Boltzmann equation in r²SCAN predicts that La2MgGeO6 (space group R-3) (temperature: 300) has an average lattice thermal conductivity at 300 K (r2SCAN) of 3 W m-1 K-1, a minimum over directions of the lattice thermal conductivity κl at 300 K from r2SCAN Boltzmann transport of 2.69 W m-1 K-1, a κL anisotropy (max/min) at 300 K from the r²SCAN phonon BTE of 1.38, a mean relative phonon linewidth at 300 K (BTE, r2SCAN) of 2.86 % and a proportion of κL due to wave-like phonon tunnelling at 300 K (Boltzmann equation, r2SCAN) of 12.67 %. Boltzmann equation in r²SCAN gives ErLuO₂(O₂) (space group Cm) (temperature: 300) an average lattice thermal conductivity at 300 K (r2SCAN) of 19.5 W m-1 K-1, a minimum over directions of the lattice thermal conductivity κl at 300 K from r2SCAN Boltzmann transport of 17.01 W m-1 K-1, a κL anisotropy (max/min) at 300 K from the r²SCAN phonon BTE of 1.24, a mean relative phonon linewidth at 300 K (BTE, r2SCAN) of 1.18 % and a proportion of κL due to wave-like phonon tunnelling at 300 K (Boltzmann equation, r2SCAN) of 0.82 %. Boltzmann equation in r²SCAN gives delafossite CuCoO2 (space group R-3m) (temperature: 300) an average lattice thermal conductivity at 300 K (r2SCAN) of 110.5 W m-1 K-1, a minimum over directions of the lattice thermal conductivity κl at 300 K from r2SCAN Boltzmann transport of 110.25 W m-1 K-1, a κL anisotropy (max/min) at 300 K from the r²SCAN phonon BTE of 1.01, a mean relative phonon linewidth at 300 K (BTE, r2SCAN) of 1.24 % and a proportion of κL due to wave-like phonon tunnelling at 300 K (Boltzmann equation, r2SCAN) of 0.09 %. Boltzmann equation in r²SCAN predicts that Mg₄SnW₂O₁₂ (space group R3̄) (temperature: 300) has an average lattice thermal conductivity at 300 K (r2SCAN) of 7.3 W m-1 K-1, a minimum over directions of the lattice thermal conductivity κl at 300 K from r2SCAN Boltzmann transport of 7.23 W m-1 K-1, a κL anisotropy (max/min) at 300 K from the r²SCAN phonon BTE of 1.02, a mean relative phonon linewidth at 300 K (BTE, r2SCAN) of 1.52 % and a proportion of κL due to wave-like phonon tunnelling at 300 K (Boltzmann equation, r2SCAN) of 5.95 %. Boltzmann equation in r²SCAN gives PdPt4S5 (space group P42/mmc) (temperature: 300) an average lattice thermal conductivity at 300 K (r2SCAN) of 44.5 W m-1 K-1, a minimum over directions of the lattice thermal conductivity κl at 300 K from r2SCAN Boltzmann transport of 27.44 W m-1 K-1, a κL anisotropy (max/min) at 300 K from the r²SCAN phonon BTE of 1.93, a mean relative phonon linewidth at 300 K (BTE, r2SCAN) of 0.20 % and a proportion of κL due to wave-like phonon tunnelling at 300 K (Boltzmann equation, r2SCAN) of 1.00 %. Boltzmann equation in r²SCAN gives AlWO₄ (space group Immm) (temperature: 300) an average lattice thermal conductivity at 300 K (r2SCAN) of 23.5 W m-1 K-1, a minimum over directions of the lattice thermal conductivity κl at 300 K from r2SCAN Boltzmann transport of 13.65 W m-1 K-1, a κL anisotropy (max/min) at 300 K from the r²SCAN phonon BTE of 2.30, a mean relative phonon linewidth at 300 K (BTE, r2SCAN) of 1.25 % and a proportion of κL due to wave-like phonon tunnelling at 300 K (Boltzmann equation, r2SCAN) of 2.42 %. Boltzmann equation in r²SCAN predicts that Zn2Ga2O5 (space group Cm) (temperature: 300) has an average lattice thermal conductivity at 300 K (r2SCAN) of 13.1 W m-1 K-1, a minimum over directions of the lattice thermal conductivity κl at 300 K from r2SCAN Boltzmann transport of 7.94 W m-1 K-1, a κL anisotropy (max/min) at 300 K from the r²SCAN phonon BTE of 2.52, a mean relative phonon linewidth at 300 K (BTE, r2SCAN) of 1.20 % and a proportion of κL due to wave-like phonon tunnelling at 300 K (Boltzmann equation, r2SCAN) of 1.00 %. Boltzmann equation in r²SCAN gives Zn₃BeSe₄ (space group R3m) (temperature: 300) an average lattice thermal conductivity at 300 K (r2SCAN) of 15.3 W m-1 K-1, a minimum over directions of the lattice thermal conductivity κl at 300 K from r2SCAN Boltzmann transport of 13.80 W m-1 K-1, a κL anisotropy (max/min) at 300 K from the r²SCAN phonon BTE of 1.16, a mean relative phonon linewidth at 300 K (BTE, r2SCAN) of 1.17 % and a proportion of κL due to wave-like phonon tunnelling at 300 K (Boltzmann equation, r2SCAN) of 1.25 %. Boltzmann equation in r²SCAN predicts that BeSiB₂N₄ (space group I4̄) (temperature: 300) has an average lattice thermal conductivity at 300 K (r2SCAN) of 254.7 W m-1 K-1, a minimum over directions of the lattice thermal conductivity κl at 300 K from r2SCAN Boltzmann transport of 241.58 W m-1 K-1, a κL anisotropy (max/min) at 300 K from the r²SCAN phonon BTE of 1.08, a mean relative phonon linewidth at 300 K (BTE, r2SCAN) of 0.10 % and a proportion of κL due to wave-like phonon tunnelling at 300 K (Boltzmann equation, r2SCAN) of 0.05 %. Boltzmann equation in r²SCAN predicts that CuHg₂GaS₄ (space group I4̄2m) (temperature: 300) has an average lattice thermal conductivity at 300 K (r2SCAN) of 1.09 W m-1 K-1, a minimum over directions of the lattice thermal conductivity κl at 300 K from r2SCAN Boltzmann transport of 0.66 W m-1 K-1, a κL anisotropy (max/min) at 300 K from the r²SCAN phonon BTE of 1.98, a mean relative phonon linewidth at 300 K (BTE, r2SCAN) of 5.10 % and a proportion of κL due to wave-like phonon tunnelling at 300 K (Boltzmann equation, r2SCAN) of 13.00 %. Boltzmann equation in r²SCAN predicts that LiCoO₂ (space group Fd3̄m) (temperature: 300) has an average lattice thermal conductivity at 300 K (r2SCAN) of 17.6 W m-1 K-1, a minimum over directions of the lattice thermal conductivity κl at 300 K from r2SCAN Boltzmann transport of 17.59 W m-1 K-1, a κL anisotropy (max/min) at 300 K from the r²SCAN phonon BTE of 1.00, a mean relative phonon linewidth at 300 K (BTE, r2SCAN) of 1.30 % and a proportion of κL due to wave-like phonon tunnelling at 300 K (Boltzmann equation, r2SCAN) of 3.00 %. In the lab, LiCoO2 (R-3m) shows a thermal conductivity of 4 W/(m K) (polycrystal, 280 K, steady-state). Boltzmann equation in r²SCAN gives RbBaSb (space group P6₃/mmc) (temperature: 300) an average lattice thermal conductivity at 300 K (r2SCAN) of 0.98 W m-1 K-1, a minimum over directions of the lattice thermal conductivity κl at 300 K from r2SCAN Boltzmann transport of 0.96 W m-1 K-1, a κL anisotropy (max/min) at 300 K from the r²SCAN phonon BTE of 1.05, a mean relative phonon linewidth at 300 K (BTE, r2SCAN) of 3.60 % and a proportion of κL due to wave-like phonon tunnelling at 300 K (Boltzmann equation, r2SCAN) of 9.00 %. Boltzmann equation in r²SCAN predicts that MgBeMn₂Al₄Mo₃O₁₆ (space group P3m1) (temperature: 300) (remark: without scattering by spins) has an average lattice thermal conductivity at 300 K (r2SCAN) of 11.4 W m-1 K-1, a minimum over directions of the lattice thermal conductivity κl at 300 K from r2SCAN Boltzmann transport of 8.00 W m-1 K-1 and a κL anisotropy (max/min) at 300 K from the r²SCAN phonon BTE of 1.64. Boltzmann equation in r²SCAN predicts that TiGe3O8 (space group Cmmm) (temperature: 300) has an average lattice thermal conductivity at 300 K (r2SCAN) of 23.6 W m-1 K-1, a minimum over directions of the lattice thermal conductivity κl at 300 K from r2SCAN Boltzmann transport of 20.66 W m-1 K-1, a κL anisotropy (max/min) at 300 K from the r²SCAN phonon BTE of 1.42, a mean relative phonon linewidth at 300 K (BTE, r2SCAN) of 1.42 % and a proportion of κL due to wave-like phonon tunnelling at 300 K (Boltzmann equation, r2SCAN) of 2.67 %. Boltzmann equation in r²SCAN gives ordered Mg₀.₅Zn₀.₅S (space group P4̄m2) (temperature: 300) an average lattice thermal conductivity at 300 K (r2SCAN) of 17.6 W m-1 K-1, a minimum over directions of the lattice thermal conductivity κl at 300 K from r2SCAN Boltzmann transport of 15.11 W m-1 K-1, a κL anisotropy (max/min) at 300 K from the r²SCAN phonon BTE of 1.25, a mean relative phonon linewidth at 300 K (BTE, r2SCAN) of 0.96 % and a proportion of κL due to wave-like phonon tunnelling at 300 K (Boltzmann equation, r2SCAN) of 0.52 %. Boltzmann equation in r²SCAN gives MgAl₂SiP₄ (space group I4̄) (temperature: 300) an average lattice thermal conductivity at 300 K (r2SCAN) of 44.4 W m-1 K-1, a minimum over directions of the lattice thermal conductivity κl at 300 K from r2SCAN Boltzmann transport of 40.24 W m-1 K-1, a κL anisotropy (max/min) at 300 K from the r²SCAN phonon BTE of 1.16, a mean relative phonon linewidth at 300 K (BTE, r2SCAN) of 0.38 % and a proportion of κL due to wave-like phonon tunnelling at 300 K (Boltzmann equation, r2SCAN) of 0.33 %. Boltzmann equation in r²SCAN gives ScBO₃ (space group Cmcm) (temperature: 300) an average lattice thermal conductivity at 300 K (r2SCAN) of 18.2 W m-1 K-1, a minimum over directions of the lattice thermal conductivity κl at 300 K from r2SCAN Boltzmann transport of 13.44 W m-1 K-1, a κL anisotropy (max/min) at 300 K from the r²SCAN phonon BTE of 1.76, a mean relative phonon linewidth at 300 K (BTE, r2SCAN) of 1.35 % and a proportion of κL due to wave-like phonon tunnelling at 300 K (Boltzmann equation, r2SCAN) of 1.63 %. Experiment gives ScBO3 (R-3c) a thermal conductivity of 23 W/(m K) (along c, 300 K, absolute steady-state longitudinal heat flow). Boltzmann equation in r²SCAN predicts that PtSe₂ (space group Fd3̄m) (temperature: 300) has an average lattice thermal conductivity at 300 K (r2SCAN) of 24.5 W m-1 K-1, a minimum over directions of the lattice thermal conductivity κl at 300 K from r2SCAN Boltzmann transport of 24.51 W m-1 K-1, a κL anisotropy (max/min) at 300 K from the r²SCAN phonon BTE of 1.00, a mean relative phonon linewidth at 300 K (BTE, r2SCAN) of 0.25 % and a proportion of κL due to wave-like phonon tunnelling at 300 K (Boltzmann equation, r2SCAN) of 0.81 %. In the lab, PtSe2 (P-3m1) shows a thermal conductivity of 38.9 W/(m K) (in the basal plane, 42 nm thick flake, from Eg mode, optothermal Raman). Boltzmann equation in r²SCAN gives MgNb₆O₁₆ (space group P1) (temperature: 300) an average lattice thermal conductivity at 300 K (r2SCAN) of 3.48 W m-1 K-1, a minimum over directions of the lattice thermal conductivity κl at 300 K from r2SCAN Boltzmann transport of 3.17 W m-1 K-1, a κL anisotropy (max/min) at 300 K from the r²SCAN phonon BTE of 1.17, a mean phonon Γ/ω (r2SCAN, 300 K) of 3.0 % and a proportion of κL due to wave-like phonon tunnelling at 300 K (Boltzmann equation, r2SCAN) of 26.18 %. Boltzmann equation in r²SCAN predicts that ZnBe₄Te₄Se (space group R3m) (temperature: 300) has an average lattice thermal conductivity at 300 K (r2SCAN) of 28.1 W m-1 K-1, a minimum over directions of the lattice thermal conductivity κl at 300 K from r2SCAN Boltzmann transport of 16.97 W m-1 K-1, a κL anisotropy (max/min) at 300 K from the r²SCAN phonon BTE of 1.99 and a mean relative phonon linewidth at 300 K (BTE, r2SCAN) of 0.40 %. Boltzmann equation in r²SCAN gives HfZr₇O₁₂S₄ (space group P222₁) (temperature: 300) an average lattice thermal conductivity at 300 K (r2SCAN) of 3.14 W m-1 K-1, a mean phonon Γ/ω (r2SCAN, 300 K) of 3.6 % and a proportion of κL due to wave-like phonon tunnelling at 300 K (Boltzmann equation, r2SCAN) of 31.51 %. Boltzmann equation in r²SCAN predicts that AlTaO₄ (space group P2/c) (temperature: 300) has an average lattice thermal conductivity at 300 K (r2SCAN) of 11.3 W m-1 K-1, a minimum over directions of the lattice thermal conductivity κl at 300 K from r2SCAN Boltzmann transport of 8.09 W m-1 K-1, a κL anisotropy (max/min) at 300 K from the r²SCAN phonon BTE of 1.68, a mean relative phonon linewidth at 300 K (BTE, r2SCAN) of 1.31 % and a proportion of κL due to wave-like phonon tunnelling at 300 K (Boltzmann equation, r2SCAN) of 3.57 %. Measurements on AlTaO4 (C2/m) find a thermal conductivity of 3.9 W/(m K) (polycrystal, 94.5% dense, 298 K, laser flash with DSC heat capacity). Boltzmann equation in r²SCAN gives ZnPt2O5 (space group Pnma) (temperature: 300) an average lattice thermal conductivity at 300 K (r2SCAN) of 25.8 W m-1 K-1, a minimum over directions of the lattice thermal conductivity κl at 300 K from r2SCAN Boltzmann transport of 3.93 W m-1 K-1, a κL anisotropy (max/min) at 300 K from the r²SCAN phonon BTE of 15.05, a mean relative phonon linewidth at 300 K (BTE, r2SCAN) of 0.59 % and a proportion of κL due to wave-like phonon tunnelling at 300 K (Boltzmann equation, r2SCAN) of 1.24 %. Boltzmann equation in r²SCAN gives Mg2Al2Ta2O9 (space group P-3c1) (temperature: 300) an average lattice thermal conductivity at 300 K (r2SCAN) of 6.6 W m-1 K-1, a minimum over directions of the lattice thermal conductivity κl at 300 K from r2SCAN Boltzmann transport of 5.86 W m-1 K-1, a κL anisotropy (max/min) at 300 K from the r²SCAN phonon BTE of 1.40, a mean relative phonon linewidth at 300 K (BTE, r2SCAN) of 1.51 % and a proportion of κL due to wave-like phonon tunnelling at 300 K (Boltzmann equation, r2SCAN) of 9.16 %.